| compound | space group | case | measured | functional | remark | result |
|---|---|---|---|---|---|---|
| cubic intermetallic CoAuAl2 | Fm-3m | - | - | PBEsol | - | DOS near EF (about ±0.2 eV) 0.603 states/eV per atom; mean carrier speed at the Fermi energy 5.131 10⁵ m/s; arithmetic mean of the Voigt and Reuss shear moduli 31.58 GPa; VRH Young's modulus 89.06 GPa; second-order elastic constant C11 173.0 GPa; second-order elastic constant C12 161.1 GPa |
| HfZrTi2N2 | Amm2 | - | - | PBEsol+SOC | - | DOS near EF (about ±0.2 eV) 0.501 states/eV per atom |
| AlB2-type lutetium diboride | P6/mmm | - | - | LDA | - | DOS near EF (about ±0.2 eV) 0.288 states/eV per atom; mean carrier speed at the Fermi energy 6.880 10⁵ m/s |
| L12 trinickel silicide | - | P = 1.5 GPa | - | PBEsol | doubtful | DOS near EF (about ±0.2 eV) 0.454 states/eV per atom |
| cubic intermetallic Ru2CuAl | Fm-3m | - | - | optB88-vdW | - | DOS near EF (about ±0.2 eV) 1.201 states/eV per atom; mean carrier speed at the Fermi energy 3.592 10⁵ m/s |
| B2 GaNi | - | - | - | PBEsol | - | DOS near EF (about ±0.2 eV) 0.425 states/eV per atom; mean carrier speed at the Fermi energy 7.037 10⁵ m/s; arithmetic mean of the Voigt and Reuss shear moduli 48.50 GPa; VRH Young's modulus 133.3 GPa; second-order elastic constant C11 198.8 GPa; second-order elastic constant C12 165.5 GPa |
| CsCl-type CdSc | - | - | - | RPBE | - | DOS near EF (about ±0.2 eV) 1.060 states/eV per atom; mean carrier speed at the Fermi energy 3.366 10⁵ m/s; orientationally averaged unscreened plasma frequency 4.022 eV; mean ρ0 × λ over crystal directions 12.01 10⁻¹⁶ Ω m² |
| orthorhombic tantalum monoboride | Cmcm | - | - | PBEsol | - | DOS near EF (about ±0.2 eV) 0.207 states/eV per atom; mean carrier speed at the Fermi energy 6.563 10⁵ m/s; orientationally averaged unscreened plasma frequency 5.130 eV; mean ρ0 × λ over crystal directions 14.00 10⁻¹⁶ Ω m² |
| cubic intermetallic YMg | Pm-3m | lattice parameters set to YZn values | - | optB88-vdW | - | DOS near EF (about ±0.2 eV) 1.006 states/eV per atom; mean carrier speed at the Fermi energy 3.123 10⁵ m/s |
| rock-salt scandium monoselenide | - | -0.75% uniaxial deformation along [110] | - | PBE | - | DOS near EF (about ±0.2 eV) 0.638 states/eV per atom; mean carrier speed at the Fermi energy 6.268 10⁵ m/s; orientationally averaged unscreened plasma frequency 5.835 eV; mean ρ0 × λ over crystal directions 9.646 10⁻¹⁶ Ω m²; energy relative to the unstrained structure 0.289 meV per atom; tension-positive uniaxial stress -0.562 GPa |
| VAs | P63/mmc | - | - | LDA | - | DOS near EF (about ±0.2 eV) 0.660 states/eV per atom; mean carrier speed at the Fermi energy 2.221 10⁵ m/s |
| tetragonal intermetallic TiTaCu2 | P4/mmm | - | - | WC | - | DOS near EF (about ±0.2 eV) 1.015 states/eV per atom; mean carrier speed at the Fermi energy 2.143 10⁵ m/s; spin polarization around the Fermi energy -4.39 %; highest spin moment of any atom 0.251 Bohr magnetons |
| AlB2-type titanium diboride | - | P = 1.5 GPa | - | PBEsol | - | DOS near EF (about ±0.2 eV) 0.129 states/eV per atom; orientationally averaged unscreened plasma frequency 3.595 eV; ab-plane unscreened plasma frequency 3.700 eV; Drude plasma energy ħω_p along the c axis 3.373 eV; mean ρ0 × λ over crystal directions 22.95 10⁻¹⁶ Ω m²; bulk resistivity × MFP, basal plane 21.08 10⁻¹⁶ Ω m² |
| cubic barium metal | Im-3m | P = 1.5 GPa | - | r2SCAN | - | DOS near EF (about ±0.2 eV) 1.152 states/eV per atom; mean carrier speed at the Fermi energy 4.538 10⁵ m/s; orientationally averaged unscreened plasma frequency 3.442 eV; mean ρ0 × λ over crystal directions 20.21 10⁻¹⁶ Ω m² |
| rhombohedral tantalum vanadium molybdenum carbide TaVMoC2 | R3m | - | - | PBE | - | DOS near EF (about ±0.2 eV) 0.656 states/eV per atom |
| rhombohedral intermetallic Cu3Ga2 | R-3m | - | - | optB86b-vdW | - | DOS near EF (about ±0.2 eV) 0.241 states/eV per atom |
| hexagonal CNb2Sn | P6_3/mmc | lattice parameters set to Nb2CAs values | - | LDA | - | DOS near EF (about ±0.2 eV) 0.302 states/eV per atom |
| tetragonal diplatinum silicide | I4/mmm | -1.5% biaxial strain parallel to (001) | - | revPBE | - | DOS near EF (about ±0.2 eV) 0.244 states/eV per atom; mean carrier speed at the Fermi energy 10.92 10⁵ m/s; energy relative to the unstrained structure 8.163 meV per atom; mean in-plane normal stress in the tension-positive convention -5.303 GPa |
| hcp lanthanum | - | P = 4 GPa | - | WC | - | DOS near EF (about ±0.2 eV) 1.532 states/eV per atom; mean carrier speed at the Fermi energy 3.962 10⁵ m/s |
| trigonal intermetallic Cu2Al3 | P-3m1 | +2% biaxial strain parallel to (0001) | - | PBEsol | - | DOS near EF (about ±0.2 eV) 0.282 states/eV per atom; orientationally averaged unscreened plasma frequency 6.086 eV; ab-plane unscreened plasma frequency 6.364 eV; Drude plasma energy ħω_p along the c axis 5.489 eV; mean ρ0 × λ over crystal directions 12.58 10⁻¹⁶ Ω m²; bulk resistivity × MFP, basal plane 11.62 10⁻¹⁶ Ω m² |
| IrO2 | P42/mnm | at 12 GPa | - | PBEsol+SOC | - | DOS near EF (about ±0.2 eV) 0.434 states/eV per atom |
| cubic CMgNi3 | Pm-3m | P = 6 GPa | CMgNi3 (Pm-3m) at ambient pressure: plasma energy = 2.11 eV (polycrystal, 300 K, Drude-Lorentz fit to infrared conductivity) | PBEsol | - | DOS near EF (about ±0.2 eV) 0.850 states/eV per atom; orientationally averaged unscreened plasma frequency 3.437 eV; mean ρ0 × λ over crystal directions 10.84 10⁻¹⁶ Ω m² |
| cubic zirconium | Fm-3m | - | Zr (P63/mmc): shear modulus = 36.8 GPa, Young's modulus = 96.5 GPa (tempered at 650 F) | optB88-vdW | - | DOS near EF (about ±0.2 eV) 1.487 states/eV per atom; mean carrier speed at the Fermi energy 4.936 10⁵ m/s; arithmetic mean of the Voigt and Reuss shear moduli 31.59 GPa; VRH Young's modulus 85.16 GPa; second-order elastic constant C11 117.2 GPa; second-order elastic constant C12 81.29 GPa |
| fluorite-type nickel disilicide | - | P = 4 GPa | - | PBE | - | DOS near EF (about ±0.2 eV) 0.293 states/eV per atom; mean carrier speed at the Fermi energy 6.685 10⁵ m/s |
| tetragonal zirconium dihydride | - | P = 5 GPa | - | PBEsol | - | DOS near EF (about ±0.2 eV) 0.177 states/eV per atom; mean carrier speed at the Fermi energy 4.793 10⁵ m/s; second-order elastic constant C11 276.0 GPa; second-order elastic constant C12 110.3 GPa; second-order elastic constant C13 130.9 GPa; second-order elastic constant C33 174.9 GPa |
| hcp rhenium | - | P = 2.5 GPa | - | PBEsol | - | DOS near EF (about ±0.2 eV) 0.783 states/eV per atom; orientationally averaged unscreened plasma frequency 7.805 eV; ab-plane unscreened plasma frequency 7.180 eV; Drude plasma energy ħω_p along the c axis 8.926 eV; mean ρ0 × λ over crystal directions 5.779 10⁻¹⁶ Ω m²; bulk resistivity × MFP, basal plane 6.793 10⁻¹⁶ Ω m² |
| AuCu3-type In3Y | - | - | - | AM05 | - | DOS near EF (about ±0.2 eV) 0.472 states/eV per atom |
| AuCuSn2 | P-3m1 | - | - | PBEsol | - | DOS near EF (about ±0.2 eV) 0.321 states/eV per atom; mean carrier speed at the Fermi energy 11.32 10⁵ m/s; arithmetic mean of the Voigt and Reuss shear moduli 31.94 GPa; VRH Young's modulus 85.96 GPa; second-order elastic constant C11 122.5 GPa; second-order elastic constant C12 82.53 GPa |
| purple gold (AuAl2) | - | - | - | PBEsol | - | DOS near EF (about ±0.2 eV) 0.300 states/eV per atom; mean carrier speed at the Fermi energy 11.03 10⁵ m/s; arithmetic mean of the Voigt and Reuss shear moduli 41.40 GPa; VRH Young's modulus 110.9 GPa; second-order elastic constant C11 153.4 GPa; second-order elastic constant C12 95.66 GPa |
| hexagonal titanium molybdenum aluminum carbide TiMoAlC | P6_3mc | - | - | r2SCAN | - | DOS near EF (about ±0.2 eV) 0.427 states/eV per atom |
| β1-AlCu3 | Fm-3m | +2.4% biaxial strain parallel to (001) | - | r2SCAN | - | DOS near EF (about ±0.2 eV) 0.254 states/eV per atom; mean carrier speed at the Fermi energy 12.21 10⁵ m/s; orientationally averaged unscreened plasma frequency 9.267 eV; ab-plane unscreened plasma frequency 9.310 eV; Drude plasma energy ħω_p along the c axis 9.181 eV; mean ρ0 × λ over crystal directions 7.147 10⁻¹⁶ Ω m² |
| tetragonal rubidium superoxide | I4/mmm | - | - | r2SCAN | - | DOS near EF (about ±0.2 eV) 1.909 states/eV per atom; mean carrier speed at the Fermi energy 1.018 10⁵ m/s |